Calculated properties

Q: What does HSE give for K2TaTlPo4 in I-42m?
A: The calculated smallest direct gap is 1.65 eV.

Task: estimate the HSE result for NaLiCu2O4 in Cm, no. 8.
Answer: calculated smallest direct gap 2.32 eV

In the lab, LaBiOS2 (P4/nmm) shows a band gap of 1.1 eV (layered BiS2-type, ceramic, 300 K, ultraviolet photoemission).
Q: What does HSE give for tetragonal LaBiOS2?
A: The calculated smallest direct gap is 1.24 eV.

Q: What does HSE give for ReIrGa4 in F222?
A: The calculated smallest direct gap is 1.94 eV.